DFT results

- monoclinic CaHfP4Y2 (P2/m): rev-vdW-DF2 D(E) averaged from about 0.4 eV below to about 0.4 eV above EF 0.165 states/eV per atom
- Cs2AgCuO4 (Amm2): r²SCAN+rVV10 (remark: doubtful: it includes the strain energy of another functional's geometry) formation energy -0.97 eV per atom
- tetragonal MnNi2Pt (I-4m2), Cr substituting for Mn (Cr_Mn), 1/8 substitution: DFT (PBEsol) (remark: doubtful) cell length a 3.618 Å, length of lattice vector c 7.315 Å, mean distance between the dopant and its 12 nearest neighbours 2.556 Å, relative change in volume per atom -0.161 %
- monoclinic N6YZr5 (C2/m), (010) slab, 4.9 Å thick: DFT-LDA (remark: doubtful) vacuum work function 3.55 eV
- monoclinic Se4SnZr (P21/m), 2D sheet, 1-layer: r²SCAN+rVV10 me* 0.59 mₑ
- hexagonal Ga2PZr6 (P-62m): HSE06 hybrid DFT calculated band-gap energy 0.00 eV
- cubic F3Sc (Pm-3m): DFT (PBEsol) bulk elastic modulus 98 GPa [measured: bulk modulus = 61 GPa (290 K, neutron powder diffraction)]
- monoclinic CaGe2MnO7 (C2), Pb substituting for Ge (Pb_Ge), 1/6 substitution: mTASK M_tot per cell 9 μ_B, largest local magnetic moment (spin contribution) 3.176 μ_B